C11H14BrNO3S [P-1, triclinic]
functional: DFT-HSE06
theoretical band gap: 4.75 eV

Bi3SiO7 [P63, hexagonal]
functional: DFT-r2SCAN
theoretical band gap: 0.00 eV

Cs4UO5 [I4/m, tetragonal]
functional: DFT-HSE06
theoretical band gap: 3.81 eV

C20H28NiS6 [P-1, triclinic]
functional: DFT-HSE06
theoretical band gap: 0.83 eV

La6SeBr8 [R-3, rhombohedral]
functional: DFT-HSE06
theoretical band gap: 0.00 eV

Nd3TaO7 [C2221]
functional: DFT-HSE06
remark: 4f levels left out
theoretical band gap: 5.14 eV

Na5HgS3 [C2/c, monoclinic]
functional: DFT-r2SCAN
theoretical band gap: 0.00 eV

BaEuAu2 [Pmn21, orthorhombic]
functional: DFT-r2SCAN
theoretical band gap: 0.00 eV

CdNpMoO6 [P42nm, tetragonal]
functional: DFT-HSE06
theoretical band gap: 2.07 eV

Ca5As4 [Cmce, orthorhombic]
functional: DFT-HSE06
theoretical band gap: 0.80 eV

MgHf3Zr2N6 [C2/m, monoclinic]
functional: DFT-r2SCAN
theoretical band gap: 0.00 eV

SrVO3 [I4/mcm, tetragonal]
functional: GW (G0W0@HSE06)
theoretical band gap: 1.35 eV

Rb2SrP2O6 [C2/m]
functional: DFT-r2SCAN
theoretical band gap: 5.36 eV

La4S7 [I-42m]
functional: DFT-r2SCAN
theoretical band gap: 0.00 eV

Y2CrRuO7 [Imma, orthorhombic]
functional: DFT-HSE06
theoretical band gap: 0.59 eV

Rb3As2Br9 [P-3m1, trigonal]
functional: DFT-HSE06
theoretical band gap: 2.45 eV

La5Mg3 [P4/mmm, tetragonal]
functional: DFT-r2SCAN
theoretical band gap: 0.00 eV

Y2SbH3 [C2/m, monoclinic]
functional: DFT-r2SCAN
theoretical band gap: 0.40 eV

Ba2C [P4/mmm, tetragonal]
functional: DFT-HSE06
theoretical band gap: 0.00 eV

PtSe2 [Cmcm]
functional: DFT-HSE06
theoretical band gap: 0.00 eV
measured: PtSe2 (1T, P-3m1): band gap = 0.62 eV (film, bilayer, scanning tunneling spectroscopy)

Mn3O2F4 [C2/m, monoclinic]
functional: DFT-HSE06
theoretical band gap: 2.18 eV

Hf2ZnAl3 [P63/mmc, hexagonal]
functional: DFT-r2SCAN
theoretical band gap: 0.00 eV

AgF2 [Immm, orthorhombic]
functional: r2SCAN+rVV10
theoretical band gap: 0.88 eV
measured: AgF2 (alpha-AgF2, Pbca): band gap = 2.2 eV (ceramic, spectroscopic ellipsometry)

C18H10FeN4 [P-1, triclinic]
functional: r2SCAN+rVV10
theoretical band gap: 0.93 eV